Computed values

Calculations on a neutral Ga-site vacancy (VGa) (site 4 of 5) in Al2 Ga5 Sb7 [R3m] (42-atom cell, μi = μi(pure element)) with r²SCAN (remark: doubtful) yield a defect formation energy of 2.51 eV.

With HSE, we obtain for a neutral Ru-site vacancy (VRu) (site 5 of 5) in Rh1 Ru5 [C2/m] (36-atom simulation cell) a mean density of states in a window of roughly ±0.4 eV centred on EF of 0.738 states/eV per atom.

With DFT-LDA, we obtain for a (110)-oriented Ge1 Hf1 Ni1 surface [F-43m] (slab thickness = 12.3 Å) a conduction band minimum below the vacuum level of 4.31 eV.

With HISS, we obtain for the (101) surface of YCu4Al2 [I4/mmm] (7.9 Å film) (remark: doubtful) a work function φ of 4.85 eV.

With GGA-PBEsol, we obtain for a neutral Ir-site vacancy (VIr) in Ga4 Ir1 Zn1 [I4/mcm] (24-atom simulation cell) a mean density of states in a window of roughly ±0.4 eV centred on EF of 0.390 states/eV per atom.

With r²SCAN, we obtain for Fe1 Pt3 [P4/mmm] a mean density of states in a window of roughly ±0.4 eV centred on EF of 0.712 states/eV per atom and a largest single-site spin moment (m_max) of 3.536 μB. As measured, Fe1 Pt3 (Pm-3m) has an ordered moment of 3.3 μB (for Fe, neutron diffraction).

Calculations on a (110)-oriented Cl6 Hg1 K2 Mn1 surface [P-1] (slab thickness = 7.2 Å) with HISS (remark: not the ground state) yield an IP of 8.04 eV.

With PET-OMat-S (machine-learned potential), we obtain for a substitutional P impurity at the Se site (PSe) in Fe1 Rb1 Se2 [C2/c] (1 of 16 replaced) a substitution energy of 0.83 eV.

With HSE, we obtain for Au2 Ni1 Sn4 [C2/m] a mean density of states in a window of roughly ±0.2 eV centred on EF of 0.316 states/eV per atom.

With HSE, we obtain for a substitutional Cs impurity at the Rb site (CsRb) (site 2 of 2) in Rb2 S4 Sn1 Th1 [P2/m] (1 of 8 replaced) a calculated largest spacing between adjacent energy levels near the Fermi level of 2.029 eV and a calculated ε(lowest unoccupied) − ε(highest occupied) of 2.029 eV.

With HSE, we obtain for a substitutional Zn impurity at the In site (ZnIn) in Cu1 Hf1 In1 Se3 [Cmcm] (1 of 6 replaced) (remark: doubtful) a substitution energy of 1.28 eV.

With PET-MAD-S 1.6 (machine-learned potential), we obtain for Mg2 Pb2 Se2 Sn1 Te3 [Imm2] (remark: doubtful: the cell and its end members may not have kept one structure) an alloy formation enthalpy from the Immm parent compounds Pb3Mg2Se2Te3 and Sn3Mg2Se2Te3 of 2.249 meV/atom.

With HSE03, we obtain for a (010)-oriented Cu1 Nb2 Si2 surface [Immm] (slab thickness = 12.9 Å) a mean density of states in a window of roughly ±0.2 eV centred on EF of 0.472 states/eV per atom.

Calculations on a (010)-oriented C6 Nb5 Ti1 surface [C2/m] (slab thickness = 14.1 Å) with r²SCAN yield a mean density of states in a window of roughly ±0.2 eV centred on EF of 0.336 states/eV per atom.

With r2SCAN+SOC, we obtain for a (010)-oriented Hf1 N6 Sc5 surface [C2/m] (slab thickness = 9.5 Å) a work function φ of 2.26 eV.

With r²SCAN, we obtain for a substitutional Ge impurity at the Al site (GeAl) in Al4 Cu1 Ti1 [I4/mmm] (with 25% germanium) a mean density of states in a window of roughly ±0.4 eV centred on EF of 0.466 states/eV per atom.

With EAM (force field), we obtain for a (0001)-oriented Mo4 Ti1 surface [R-3m] (slab thickness = 13.6 Å) a specific surface energy of 2.76 J/m^2.

With DD-PBE0, we obtain for Ge2N2O [Cm] a calculated largest spacing between adjacent energy levels near the Fermi level of 5.273 eV and a calculated ε(lowest unoccupied) − ε(highest occupied) of 5.273 eV.

Calculations on C3 N1 Nb2 Ti2 [R-3m] with GGA-PBEsol yield a mean density of states in a window of roughly ±0.2 eV centred on EF of 0.331 states/eV per atom, a VRH shear modulus G of 206.6 GPa, an E_Hill of 503.8 GPa, an elastic stiffness constant C11 of 568.9 GPa, an elastic stiffness constant C12 of 152.4 GPa and an elastic stiffness constant C13 of 178.7 GPa.

With HSE, we obtain for HfCo2Ga [P4/mmm] (remark: doubtful: the average over energy may be far from the value at the Fermi level itself, and can even change the other way) a mean density of states in a window of roughly ±0.4 eV centred on EF of 0.338 states/eV per atom.

With r²SCAN, we obtain for a (10-10)-oriented Au3 Ni2 Pd1 Sn6 surface [P-3m1] (slab thickness = 3.6 Å) a mean nearest-neighbor separation of 2.596 Å, a height difference between the highest and lowest nuclei in the film of 2.171 Å and a separation of the closest pair of atoms of 2.533 Å.

Calculations on Cd2 S1 Se1 Te3 Zn3 [Cm] with Stillinger-Weber (force field) yield a volume per atom of 27.4 A^3/atom.

Calculations on Cs1 Sb1 Sn1 [C2/m] with r²SCAN yield an enthalpy of formation of -0.44 eV per atom.

With HSE, we obtain for a substitutional Bi impurity at the Hg site (BiHg) in coloradoite (HgTe) (1 of 16 replaced) a calculated largest spacing between adjacent energy levels near the Fermi level of 0.400 eV and a calculated ε(lowest unoccupied) − ε(highest occupied) of 0.000 eV. Experimentally, undoped HgTe (zincblende, F-43m) has a band gap of 0.0 eV (298 K, zero-gap, direct).

With r²SCAN, we obtain for BaLaSiGe [Cmc21] a volume per atom of 29.7 A^3/atom.

Calculations on Al2 C5 Si2 Zr2 [R-3m] with r²SCAN yield an enthalpy of formation of -0.44 eV per atom.

Calculations on a neutral Ti-site vacancy (VTi) (site 1 of 3) in Co4 Mo1 Ti5 [P4/mmm] (40-atom simulation cell) with BEEF-vdW yield a mean density of states in a window of roughly ±0.4 eV centred on EF of 1.035 states/eV per atom.

With HSE, we obtain for a neutral Cu vacancy (next to 2 Cu) in La3PdCu3 [Imm2] (35-atom cell, from the pure elements) (remark: doubtful: it includes the strain energy of another functional's geometry) a defect formation energy of 0.84 eV.

With r2SCAN+SOC, we obtain for Ge1 La3 Pd3 [Imm2] (remark: doubtful: it includes the strain energy of another functional's geometry) an enthalpy of formation of -0.89 eV per atom.

Calculations on Ca2YAgSe4 [P2/m] with HSE yield a calculated largest spacing between adjacent energy levels near the Fermi level of 1.446 eV and a calculated ε(lowest unoccupied) − ε(highest occupied) of 1.446 eV.

Calculations on neutral interstitial Cr (Cr_i) in Ba2 Cr1 O6 Zr1 [I4/mmm] (30-atom simulation cell) with r²SCAN (remark: doubtful) yield a largest single-site spin moment (m_max) of 2.975 μB.

With DD-RSH-CAM, we obtain for a substitutional Hg impurity at the Ga site (HgGa) in Al1 As4 B2 Ga1 [Amm2] (1 of 4 replaced) a calculated largest spacing between adjacent energy levels near the Fermi level of 0.390 eV and a calculated ε(lowest unoccupied) − ε(highest occupied) of 0.000 eV.